Task: estimate the DFT-PBEsol result for the (010) facet of monoclinic Cs2Al2P2S [#12] (5.9 Å thick).
Answer: ionization potential 3.85 eV

Q: What does r2SCAN+D3(BJ) give for the (010) facet of orthorhombic SrZrSe3 [#62] (7.9 Å thick)?
A: The ionization potential is 5.60 eV.

Task: estimate the DFT-r2SCAN result for a 2D slab of Sn3GeS4Se4.
Answer: ionization potential 6.28 eV

Task: estimate the DFT (LDA) result for a 2D slab of orthorhombic Ge2SSe [#26] (2 ML) (remark: doubtful).
Answer: ionization potential 4.62 eV
Measurements on Ge2SSe (alloy, Pnma) find an ionisation energy of 5.6 eV (XPS).